First-principles data

r²SCAN predicts that LaFeGe (space group P-62m, #189) has a net moment of 0.99 μB per atom.

HSE06@PBE predicts that SnHfO₄ (space group P-42₁m, #113) (-3% uniaxial strain along [110]) has a theoretical smallest direct gap of 4.564 eV.

GGA-PBEsol predicts that KIn2CSb (space group P4mm) has an energy of formation of 0.53 eV per atom.

LDA gives Cd₃B₂Sn₃C₂ (space group P-6m2, #187) (remark: doubtful) a density of states within about 0.2 eV of the Fermi level of 0.254 states/eV per atom.

PET-MAD-S 1.6 (machine-learned potential) gives Al2NP (space group P3m1) (remark: without LO-TO splitting) a top optical phonon of 667 cm⁻¹.

GGA-PBE gives nickeline (NiAs) (space group P6₃/mmc, #194) a volume of 14.5 Å³ per atom. In experiments on it, the volume is 14.07 Å³/atom (diffraction).

revPBE predicts that PtNiSi (space group F-43m, #216) (at 20 GPa) has a volume of 13.6 Å³ per atom.

HSE06@PBE predicts that In₃Ga₂AlN₆ (space group Cm, #8) (at 4 GPa) has a theoretical smallest direct gap of 1.669 eV.